Simulation summary

formula, symmetry, system, method, remark, result, experiment
zinc-blende AlP, F-43m, "+1.6% (001) biaxial strain, out-of-plane dimension fixed", r2SCAN, -, conduction-band effective mass 0.33 m_0, -
CaTaNb2O6, Cm, on the lattice of BaTaNb2O6, PBE, -, DOS within ~0.2 eV of EF 0.237 states/eV per atom, -
ordered In0.5Ga0.5S, P-3m1, ε_biax = +0.75% in the (0001) plane, PBE+D3(BJ), doubtful, static dielectric constant κ 9.6, -
NaLiFe2F6, Amm2, -, PET-OMat-S (machine-learned potential), doubtful: it relaxed to a cell whose proportions differ from the given one's by over 8%; without LO-TO splitting, highest-frequency Γ mode without LO–TO splitting 424 cm⁻¹, -
HfZrVN3, P3m1, -, revTPSS, doubtful, calculated VBM–CBM gap 0.00 eV, -
ordered Ga0.75Al0.25N, P3m1, ε_biax = +1% in the (10-10) plane, PBEsol, -, "directionally averaged hole effective mass (harmonic mean) 0.505 m_0; strain energy per atom 2.685 meV per atom; average in-plane normal stress (+ tensile, − compressive) 3.815 GPa", -
Li2Ag, R3m, -, PBE, -, atomic volume 17.6 Å3/atom, -
gamma-LiAlO2, -, -, r2SCAN, doubtful: it includes the strain energy of another functional's geometry, ΔHf -2.92 eV atom⁻¹, "formation enthalpy -1190 kJ/mol, or -3.08 eV/atom (298 K, Kubaschewski's thermochemical tables)"